| Crystal | Symmetry | Case | Theory | Remark | Result | experiment |
|---|---|---|---|---|---|---|
| monoclinic Sc2TaNbO8 | P2, no. 3 | substitutional yttrium on the scandium site (site 2 of 2), 1 in every 4 substituted | r2SCAN | - | a-axis lattice constant 4.893 Å; lattice parameter b 5.700 Å; c-axis length 5.154 Å; ⟨d⟩ from the doped site to its 6 NNs 2.246 Å; relative change in volume per atom 2.239 % | - |
| monoclinic Rb2PdHg2Cl8 | C2/m, no. 12 | - | HSE06 | - | a-axis lattice constant 11.66 Å; lattice parameter b 7.049 Å; c-axis length 10.26 Å | a = 11.462 Å (on the paper's own axes) |
| monoclinic BeCd4S2Te3 | Cm, no. 8 | - | HSE06 | - | a-axis lattice constant 7.466 Å; lattice parameter b 4.312 Å; c-axis length 17.93 Å; density 5.261 g/cm^3; average nearest-neighbour interatomic distance 2.529 Å; mean Be NN distance 2.060 Å | - |
| ZrTiMn4 | - | (10-10) film, about 12 Å thick | PBEsol | - | a-axis lattice constant 4.765 Å; lattice parameter b 7.907 Å; average nearest-neighbour interatomic distance 2.417 Å; thickness between the outermost atoms 11.28 Å | - |
| C40 CrSi2 | P6222, no. 180 | substitutional gold on the silicon site, 1 in every 18 substituted | r2SCAN | - | a-axis lattice constant 4.435 Å; c-axis length 6.318 Å; ⟨d⟩ from the doped site to its 10 NNs 2.581 Å; relative change in volume per atom 3.247 % | - |
| tetragonal EuFe2Si2 | I4/mmm, no. 139 | - | PBEsol | doubtful | a-axis lattice constant 3.925 Å; c-axis length 9.770 Å; density 7.057 g/cm^3; average nearest-neighbour interatomic distance 2.420 Å; minimum atomic pair distance r_min 2.256 Å | - |
| tetragonal Pt4Ag | I4/m, no. 87 | - | r2SCAN | - | a-axis lattice constant 6.372 Å; c-axis length 3.843 Å; density 18.91 g/cm^3; average nearest-neighbour interatomic distance 2.755 Å; minimum atomic pair distance r_min 2.745 Å | - |
| Ta4WSe10 | - | nanosheet | r2SCAN | - | a-axis lattice constant 3.437 Å; lattice parameter b 14.99 Å; thickness between the outermost atoms 3.397 Å | - |